Calculated properties

LiMg4Cd2AlTe8 in I-4m2 / r2SCAN+rVV10 / atomic volume 32.6 Å3/atom
Ba6VMo5O24 in #2 / r2SCAN+U / atomic volume 16.7 Å3/atom
CuAlSe2 in #26 / r2SCAN+rVV10 / atomic volume 21.4 Å3/atom [experiment: CuAlSe2 (I-42d): volume 21.54 Å³/atom (diffraction)]
W3SeS5 in #36 / r2SCAN+rVV10 / atomic volume 18.6 Å3/atom
MgCo3B2 in #191 / r2SCAN / atomic volume 9.9 Å3/atom
Na4Pd7Ga6 in Im-3m / r2SCAN / atomic volume 16.9 Å3/atom
SrAgAsS3 in Pmn21 / r2SCAN / atomic volume 25.4 Å3/atom
WSeS in #159 / optB86b-vdW / atomic volume 20.1 Å3/atom